- cubic perovskite KBiO3: DFT-LDA density of states within about 0.2 eV of the Fermi level 0.380 states/eV per atom, shear modulus (Hill average) 72.50 GPa, Young's modulus (Hill average) 173.1 GPa, elastic constant C11 252.6 GPa, elastic constant C12 14.82 GPa, elastic constant C44 51.47 GPa
- cubic diamond (C): r2SCAN meta-GGA volume 5.7 Å³ per atom [experiment: volume 5.67 Å³/atom (283 K, diffraction)]
- B2 NiAl, uniaxial strain ε = -1% along [111]: EAM (force field) energy relative to the unstrained cell 1.072 meV/atom, uniaxial stress, positive in tension -3.070 GPa
- B2 CoGa (Pm-3m), -3.6% uniaxial strain along [110]: DFT (PBE) lowest optical phonon at the zone centre (negative if imaginary) 213.4 cm⁻¹